Task: estimate the MS2 result for CdI2-type cobalt diiodide (remark: in its own antiferromagnetic order).
Answer: net spin moment 0.0 Bohr magnetons per atom

Task: estimate the DFT-PBE result for HfRh3 (#221).
Answer: net spin moment 0.0 Bohr magnetons per atom

Q: What does OFR2 give for D022 VPt3 (#139)?
A: The net spin moment is 0.2 Bohr magnetons per atom.
Experimentally, it has a saturation moment per atom of 0.025 μB (4.2 K, high-field magnetization to 150 kOe).

Task: estimate the optB86b-vdW result for cubic europium difluoride.
Answer: net spin moment 2.3 Bohr magnetons per atom